compound; symmetry; case; functional; remark; calculated smallest direct gap [eV]; expt.
ferroelectric orthorhombic zirconia; -; -; LDA; -; 3.848; ZrO2 (monoclinic, P21/c): smallest direct gap = 5.3 eV (electron energy loss spectroscopy)
SiSSe; P3m1; -; LDA; -; 1.371; -
WMoO6; P2_1/m; +2% biaxial strain in the (001) plane; PBE0@PBE; -; 4.603; -
Pb3Ti2SnO9; P4mm; +0.75% biaxial strain in the (001) plane; HSE06; -; 3.245; -
hexagonal diamond Si; P63/mmc; +2.4% biaxial strain in the (0001) plane; GW (G₀W₀@LDA); -; 1.157; unstrained Si (phase not stated): smallest direct gap = 3.4 eV (4.2 K, at the Γ point)
WMo2Si6; C222; -; r²SCAN; doubtful: the gap is so narrow that the bands may be crossed or inverted; 0.675; -
Ga3P2As; Imm2; -; r2SCANh; -; 2.099; -
GaAlO3; Cc; on the lattice of InAlO3; BLYP; -; 1.977; GaAlO3 (alloy, R-3c): band gap = 6.45 eV (film, XPS energy-loss onset)